First-principles data

compound & symmetry & case & theory & remark & result & lab value \\
\hline
Al1 Na1 S4 Si1 & I-4, #82 & in the AgAlSiS4 lattice & DFT-HSE06 & - & mean distance to the nearest neighbour 2.209 Å; mean distance from the Na site to its 4 nearest neighbours 2.628 Å & - \\
Br1 F3 Ge1 & Cmc21, #36 & at 3 GPa & r2SCAN0 & - & calculated band gap 6.24 eV & - \\
Rb2VSeCl5 & I4mm & - & PET-MAD-S 1.6 (machine-learned potential) & without LO-TO splitting & highest zone-center phonon 418 cm⁻¹ & - \\
Co1 Fe3 Ni4 & P4/mmm, #123 & - & DFT-PBEsol & - & volume 10.7 Å³ per atom & - \\
Co1 Mg1 Mn1 Pt1 & P-42m, #111 & - & DFT-r2SCAN & - & formation energy -0.37 eV per atom & - \\
In1 N2 Zr1 & P4/mmm, #123 & - & DFT (LDA) & - & density of states within about 0.4 eV of the Fermi level 0.284 states/eV per atom & - \\
Eu3 Sn1 Te5 Zn1 & R3m, #160 & (0001) in-plane biaxial strain of +3% & DFT-PBEsol & doubtful: the average over energy may be far from the value at the Fermi level itself, and can even change the other way & density of states within about 0.2 eV of the Fermi level 1.349 states/eV per atom; spin polarisation near the Fermi level 91.70 % & - \\
Cu1 Mo1 Ru1 W1 & Pmm2, #25 & at 10 GPa & DFT-r2SCAN & - & density of states within about 0.2 eV of the Fermi level 0.683 states/eV per atom; mean Fermi velocity 4.302 10⁵ m/s & - \\
GdAgOSe & P4/nmm & on the lattice of LaAgOSe & PBEsol+SOC & - & largest spin moment on one atom 6.729 μB; largest orbital moment on one atom, in size 0.028 μB & - \\
HfGeSi2O8 & I-4m2 & - & vdW-DF2 & - & calculated smallest direct gap 0.369 eV & - \\
Ca1 N1 O2 Ta1 & P4mm, #99 & - & TASK & - & calculated band gap 3.09 eV & Ca1 N1 O2 Ta1 (orthorhombic perovskite, Pnma): band gap 2.4 eV (powder, diffuse reflectance) \\
Co1 Ge2 Ni1 Si2 & R3m, #160 & - & rSCAN & - & calculated band gap 0.00 eV & - \\
Ni2 Si2 Ti1 Zr1 & R3m, #160 & - & DFT-PBEsol & - & shear modulus (Hill average) 93.03 GPa; Young's modulus (Hill average) 234.7 GPa; elastic constant C11 291.1 GPa; elastic constant C12 99.01 GPa; elastic constant C13 102.9 GPa & - \\
Ag1 Au1 Fr1 K1 Te2 & P3m1, #156 & - & DFT-PBEsol & - & formation energy -0.60 eV per atom & - \\
Ag1 Co5 Cu1 & I4mm, #107 & - & SevenNet-0 (machine-learned potential) & - & shear modulus (Hill average) 55.47 GPa; Young's modulus (Hill average) 150.8 GPa; elastic constant C11 296.1 GPa; elastic constant C12 109.6 GPa; elastic constant C13 149.9 GPa; elastic constant C33 210.0 GPa & - \\
Pd2 Pu1 Si2 & I4/mmm, #139 & (110) in-plane biaxial strain of +2.4% & PET-OMat-S (machine-learned potential) & - & volume 17.7 Å³ per atom & - \\